First-principles data

compound, symmetry, case, functional, remark, result, experiment
TiSn3S8, R-3m, "antimony-for-tin substitution, 1-in-12 replacement", r2SCAN+rVV10, -, substitutional energy 0.82 eV, -
Ti2AlN, Cmcm, "neutral titanium monovacancy, biaxially strained by -0.5% in the (10-10) plane (ordered-cell indices), supercell of 32 atoms, chemical potentials of the pure elements", r2SCAN+rVV10, doubtful: it includes the strain energy of another functional's geometry, ΔEf 3.76 eV, -
TiSnSi8C10, R3m, -, GFN1-xTB (tight binding), doubtful: the gap is so narrow that the bands may be inverted, harmonic mean of the directional hole effective masses 1.277 mₑ, -
molybdic oxide-II, -, "ultrathin sheet, 1-layer slab", rev-vdW-DF2, -, electron effective mass 0.60 mₑ, -
Hf3ZrSe8, P2/m, "arsenic-for-selenium substitution (site 2 of 4), 1-in-16 replacement", MACE-MPA-0 (machine-learned potential), doubtful: it includes the strain energy of another functional's geometry, substitutional energy 1.92 eV, -
Mg2GeSiN4, P21, -, MACE-MPA-0 (machine-learned potential), -, E_f -0.94 eV per atom, -
IrPt3Al6, P3m1, "neutral platinum monovacancy (site 1 of 3), supercell of 30 atoms", PBEsol, -, "near-Fermi-level density of states (DOS, window half-width ≈ 0.4 eV) 0.268 states/eV per atom", -
CdZn3S4, P3m1, "antimony-for-cadmium substitution, 1-in-4 replacement", HSEsol, -, calculated widest band gap in the vicinity of the Fermi level 1.813 eV; calculated E_LUMO − E_HOMO 0.000 eV; total magnetization of the cell 1 μB; maximum atom-resolved spin moment 0.195 μB, "Cd0.25Zn0.75S (alloy, P63mc): band gap = 3.2 eV (film, optical absorption)"
tungsten disulphide, P63/mmc, "ultrathin sheet, 1-layer slab", PBE+D3(BJ), -, cleaving energy 0.55 J/m2, -
silicon carbide, P3m1, "nitrogen-for-carbon substitution (site 3 of 5), 1-in-20 replacement", WC, doubtful, total magnetization of the cell 0.022 μB; maximum atom-resolved spin moment 0.001 μB, -
Ga2CO, P3m1, "(11-20) surface, 8.3 Å film", r²SCAN, doubtful, "near-Fermi-level density of states (DOS, window half-width ≈ 0.2 eV) 0.075 states/eV per atom", -
Y2Sc3AlN6, C2/m, "(010) surface, 9.7-Å-thick slab", B3LYP, -, calculated bandgap energy 1.96 eV, -
GeSi2N4, I-42d, "neutral silicon interstitial, supercell of 28 atoms", PBE, -, max. displacement of host atoms 0.581 Å, -
calcium fluoride, -, "(010)-cut slab, thickness ~8 Å, Cl replacing the outermost F atoms", PBE0@PBE, -, calculated Eg^dir 5.870 eV, -
D03 Fe3Ga, Fm-3m, "(110) surface, 6.0 Å film", PBEsol, -, average distance from each atom to its closest neighbor 2.443 Å; z_max − z_min of the slab's atomic positions 4.354 Å; minimum interatomic distance 2.405 Å, -
FeB-type TiSi, Pnma, -, PBE, -, "near-Fermi-level density of states (DOS, window half-width ≈ 0.4 eV) 0.424 states/eV per atom", -